First-principles data

crystal; symmetry; case; method; remark; result; observed
lillianite Pb₃Bi₂S₆; -; -; r2SCAN+rVV10; -; K0 55 GPa; -
H-phase Ti₂CS; -; -; DFT (PBE); -; ΔHf -1.27 eV per atom; -
wurtzite magnesium telluride; -; -; AM05; -; calculated lowest direct bandgap 2.41 eV; band gap = 3.49 eV (β, wurtzite, direct)
rock-salt zirconium nitride; -; -; vdW-DF3-opt2; -; volume 12.0 A^3/atom; volume = 11.99 Å³/atom (diffraction)
CuMnO₂; #12; lattice parameters and atomic positions from r2SCAN+U; G₀W₀@r2SCAN; -; calculated lowest direct bandgap 1.81 eV; -
hcp cobalt; #194; -; BEEF-vdW; -; "cell length a 2.511 Å; lattice constant c 4.058 Å"; a = 2.51 Å (hexagonal)
CeRu₄P₁₂; #204; -; DFT (PBEsol); -; ΔHf -0.77 eV per atom; -
MnBr2; P-3m1; -; PET-OMATPES (a learned potential that was trained on r2SCAN), at its own relaxed structure and not DFT's; -; ΔHf -1.29 eV per atom; formation enthalpy = -91 kcal/mol (298 K)
wurtzite copper hydride; -; -; BEEF-vdW; -; "cell length a 2.887 Å; lattice constant c 4.644 Å"; a = 2.89, c = 4.61 Å (wurtzite, X-ray and neutron diffraction)
K₂AgIn₃Se₆; #15; -; optB88-vdW; -; ΔHf -0.77 eV per atom; -
thorium dioxide (ThO₂); #225; -; HSE06, corrected for spin-orbit coupling; -; ΔHf -4.03 eV per atom; formation enthalpy = -292 kcal/mol, or -4.22 eV/atom (298 K)
niobium nitride (NbN); #225; -; revPBE+D3; -; K0 335 GPa; bulk modulus = 292 GPa (single crystal, from measured single-crystal elastic constants)
Tl₂Hg₃Se₄; #15; -; BLYP; it relaxed far from the starting structure; ΔHf -0.21 eV per atom; -
mercurous fluoride (HgF); #139; -; r2SCAN0; -; volume 18.4 A^3/atom; volume = 18.25 Å³/atom (diffraction)
cubanite (CuFe₂S₃); #62; -; r2SCAN meta-GGA; -; calculated lowest direct bandgap 0.84 eV; -
orthorhombic perovskite strontium hafnate; #62; -; rVV10; -; "cell length a 5.861 Å; cell length b 8.244 Å; lattice constant c 5.821 Å"; a = 5.765, b = 8.134, c = 5.752 Å (powder, neutron diffraction, on the paper's own axes)
hcp cadmium; #194; -; optB88-vdW; -; volume 22.6 A^3/atom; volume = 21.59 Å³/atom (diffraction)
hexagonal cerium(III) oxide; -; -; vdW-DF-cx; -; calculated band gap 0.00 eV; band gap = 2.4 eV (optical measurement)
wurtzite zinc sulfide; #186; structure relaxed at the r²SCAN level; r2SCAN with independent particles and HSE06's gap, at 589 nm; -; "index of refraction 2.36; optical anisotropy Δn 0.0197"; "ZnS (phase not stated): refractive index = 2.356 (298 K); ZnS (wurtzite, P63mc): size of the birefringence = 0.004 (single crystal, at 1400 nm)"
EuGe2-type strontium digermanide; -; -; HSE06+D3; -; "cell length a 4.056 Å; lattice constant c 5.068 Å"; a = 4.104, c = 5.165 Å (experimental value quoted from Evers et al.)
CsErZnTe3; Cmcm; on the r2SCAN+rVV10 structure; CAM-B3LYP; 4f levels left out; calculated band gap 4.62 eV; band gap = 2.12 eV (approximate value)
β-nickel(II) sulfide; -; -; AM05; -; net magnetization 0.00 μ_B/atom; -
C15 LaIr₂; -; -; optB88-vdW; -; volume 19.4 A^3/atom; volume = 18.92 Å³/atom (diffraction)
distorted rutile molybdenum dioxide; -; -; rev-vdW-DF2; -; spin moment per Mo atom 0.00 μ_B; -
chalcopyrite copper aluminum disulfide; -; -; r2SCAN+D3; -; "modulus of elasticity in shear (isotropic) 38.2 GPa; Young's modulus (isotropic average) 101 GPa; Poisson's ratio (polycrystalline average) 0.317; stiffness matrix element C11 122 GPa; stiffness matrix element C12 73.8 GPa; stiffness matrix element C13 77.5 GPa"; -
rock-salt strontium oxide; #225; -; vdW-DF3-opt2; -; "modulus of elasticity in shear (isotropic) 59.8 GPa; Young's modulus (isotropic average) 148 GPa; Poisson's ratio (polycrystalline average) 0.234; stiffness matrix element C11 186 GPa; stiffness matrix element C12 46.1 GPa; stiffness matrix element C13 46.1 GPa"; shear modulus = 60.7 GPa (240 K, Hill average of single-crystal elastic constants), Young's modulus = 143 GPa (cubic, polycrystal, 293 K, isotropic average from single-crystal data), Poisson's ratio = 0.235 (isotropic average of measured elastic constants), C11 = 170 GPa (298 K), C12 = 45 GPa
strontium nitrate (Sr(NO₃)₂); #205; -; r2SCAN+D4; -; K0 39 GPa; bulk modulus = 33.7 GPa (at 293 K)
CeSn₃; #221; -; MS2; -; cell length a 4.705 Å; a = 4.722 Å (ordered Cu3Au type)
ferroelectric lithium niobate; -; -; r2SCAN meta-GGA; -; K0 118 GPa; bulk modulus = 112 GPa
D022 VPt3; I4/mmm; -; BEEF-vdW, with its ensemble's spread; -; ΔHf -0.43 eV per atom; formation enthalpy = -110 kJ/mol (direct synthesis calorimetry at 1473 K)
BaV₂O₆·H₂O; #19; -; r2SCAN+rVV10; -; K0 37 GPa; -
rock-salt silver chloride; -; -; revPBE; -; volume 23.4 A^3/atom; volume = 21.33 Å³/atom (diffraction)